formula	space group	system	method	remark	result	observed
Mg₂GeSe₄	Pnma	-	optB86b-vdW	-	atomic volume 24.1 Å^3/atom	-
Ruddlesden-Popper Ba₃Zr₂S₇	P4₂/mnm	-	optB86b-vdW	-	atomic volume 26.4 Å^3/atom	volume 26.32 Å³/atom (153 K, diffraction)
klockmannite CuSe	P63/mmc	-	B3LYP	-	formation energy per atom -0.23 eV/atom	formation enthalpy -39.5 kJ/mol (α, 298.15 K, direct synthesis calorimetry)
Cs2CdSn3Se8	P212121	-	LAK	-	atomic volume 36.5 Å^3/atom	volume 33.44 Å³/atom (293 K, diffraction)
strontium tantalum oxide (SrTa₂O₆)	Pnma	-	DFT-r2SCAN	-	calculated direct band gap 3.80 eV	band gap 4.4 eV (orthorhombic)
cobalt boride (CoB)	Pnma	-	PET-OMat (a learned potential that was trained on PBE), at its own relaxed structure and not DFT's	-	atomic volume 7.8 Å^3/atom	volume 7.86 Å³/atom (diffraction)
GdAl₂ intermetallic	Fd3̄m	-	DFT (LDA)	-	single-crystal elastic constant C33 180 GPa; single-crystal elastic constant C44 64.9 GPa; single-crystal elastic constant C66 64.9 GPa	C44 64.61 GPa (4 K, measured elastic constants)
vanadium oxide (V₄O₇)	P1̄	-	MS2	-	cell parameter a 5.540 Å; b 6.820 Å; lattice constant c 6.980 Å; unit-cell parameter α 63.45 degrees; unit cell parameter beta 71.35 degrees; lattice angle γ 76.40 degrees	a = 5.504 Å (four-circle X-ray diffraction, on the paper's own axes)
zinc-blende CuBr	-	-	SCAN	-	frequency of the q = 0 transverse optical mode 126 cm^-1	zone-centre TO phonon 121 cm⁻¹ (zinc blende, 190 K, Raman)
potassium vanadium oxide (KVO₃)	Pbcm	-	r2SCANh	-	low-frequency dielectric constant 12.0	static permittivity 9.5 (single crystal, along Z)
lutetium silicide (LuSi)	Cmcm	-	DFT-PBE	-	formation energy per atom -0.79 eV/atom	-
cubic CdF₂	-	-	DFT-r2SCAN	-	ε∞ 2.65	electronic permittivity 2.4
cubic Sc₂O₃	-	-	r2SCAN+D4	-	isotropic modulus of rigidity 87.7 GPa; polycrystalline Young's modulus E 227 GPa; polycrystalline Poisson's ratio ν 0.295; single-crystal elastic constant C11 291 GPa; single-crystal elastic constant C12 132 GPa; single-crystal elastic constant C13 132 GPa	shear modulus 90.52 GPa (sonic resonance), Young's modulus 229 GPa (powder, sonic resonance), Poisson's ratio 0.288 (polycrystal, 99.8% dense, ultrasonic pulse-echo)
brannerite-type MgV₂O₆	-	-	revTPSS	-	formation energy per atom -2.42 eV/atom	formation enthalpy -2208.3 kJ/mol (298 K)
orthorhombic PrScO₃	-	-	LAK	4f levels left out	calculated Eg 4.97 eV	band gap 4.74 eV
CaC2-type BaC₂	-	-	PET-OMATPES (a learned potential that was trained on r2SCAN), at its own relaxed structure and not DFT's	-	atomic volume 23.0 Å^3/atom	-
Tl2TeBr6	P4/mnc	on the r2SCAN+rVV10 structure	G0W0 from HSE06	-	calculated direct band gap 3.62 eV	optical gap 2.06 eV (optical)
BaTe4O9	C2/c	-	r2SCAN0	-	formation energy per atom -1.40 eV/atom	-
cryolite-type K₃YF₆	P2₁/c	-	DFT-PBE	-	cell parameter a 6.401 Å; b 6.644 Å; lattice constant c 11.113 Å; unit cell parameter beta 124.39 degrees	a = 6.338, b = 6.543 Å (single crystal, single-crystal X-ray diffraction, on the paper's own axes)
Bi3O4Cl	C2/c	on the r2SCAN structure	mBJ	-	calculated direct band gap 3.55 eV	-
tetragonal Mo₅Si₃	I4/mcm	-	r2SCANh	-	atomic volume 14.1 Å^3/atom	volume 14.17 Å³/atom (diffraction)
1T-TiS₂	-	-	revPBE	it relaxed far from the starting structure	cell parameter a 3.448 Å; lattice constant c 8.497 Å	a = 3.41 Å (CdI2 type)
SmPd₂Al₃ intermetallic	P6/mmm	-	OFR2	-	atomic volume 17.5 Å^3/atom	volume 17.76 Å³/atom (diffraction)
LaPO4	P21/c	-	DFT-PBE	-	calculated direct band gap 4.56 eV	optical gap 8.0 eV (host exciton creation energy near 10 K)
Ni2ZrAl	Fm-3m	-	HSE06+D3	-	cell parameter a 5.994 Å	a = 6.12 Å
CsH2PO4	P21/m	-	rVV10	-	isotropic modulus of rigidity 11.7 GPa; polycrystalline Young's modulus E 30.5 GPa; polycrystalline Poisson's ratio ν 0.309; single-crystal elastic constant C11 87.2 GPa; single-crystal elastic constant C12 16.5 GPa; single-crystal elastic constant C13 11.6 GPa	-
antifluorite Mg₂Pb	-	-	revPBE+D3	-	atomic volume 25.7 Å^3/atom	volume 26.62 Å³/atom (diffraction)
strontium yttrium niobium oxide (Sr₂YNbO₆)	P2₁/c	structure relaxed with r2SCAN+rVV10	DFT-r2SCAN	-	ε∞ 4.23	-
Li₂In₂SiS₆	Cc	-	vdW-DF-cx	-	formation energy per atom -0.90 eV/atom	-
zinc-blende GaSb	F-43m	-	DFT-HSE06	-	calculated Eg 0.68 eV	band gap 0.73 eV (zinc blende, 300 K, direct)
hcp Tm	P6₃/mmc	-	DFT-r2SCAN	-	bulk modulus K 46 GPa	bulk modulus 44.5 GPa (CRC handbook value)
wolframite-type MgWO4	P2/c	-	DFT-r2SCAN	the highest polar mode's	frequency of the q = 0 transverse optical mode 882 cm^-1	-